When a (110)-oriented slab of MnGa (~9 Å thick ({100} of the parent cubic lattice), outermost Ga replaced by Pt) is calculated with LDA, the calculated bandgap is 0.00 eV.
Measurements on CaS (Fm-3m) find a volume of 23.03 Å³/atom (diffraction). We ran PET-MAD-S 1.6+D3(BJ) (machine-learned potential) on B1 calcium sulfide and found that its mean atomic volume is 22.8 Å3/atom.
We ran PBEsol on orthorhombic In₅AlAs₅P in No. 25 and found that its mean atomic volume is 26.8 Å3/atom.
We ran PET-OMAD-S (machine-learned potential) on rhombohedral dibarium nitride(112̄0) in No. 166 (4.0-Å-thick slab) and found that its surface energy σ is 0.13 J/m^2.
We ran MACE-MPA-0 (machine-learned potential) on In2AsO5 in P-1 and found that its Debye temperature from elastic constants is 367.0 K.
When a 2D sheet of vulcanite (copper monotelluride) (2-layer) is calculated with PBEsol+D3(BJ), the density of electronic states g(E) within roughly 0.2 eV on either side of the Fermi level is 0.343 states/eV per atom.
We ran r2SCAN on trigonal NbSiC₂ in No. 156 and found that its density of electronic states g(E) within roughly 0.4 eV on either side of the Fermi level is 0.332 states/eV per atom.
When the (010) surface of WSiGe in Pmmn (12.1 Å film) is calculated with r2SCAN, the electron work function is 4.56 eV.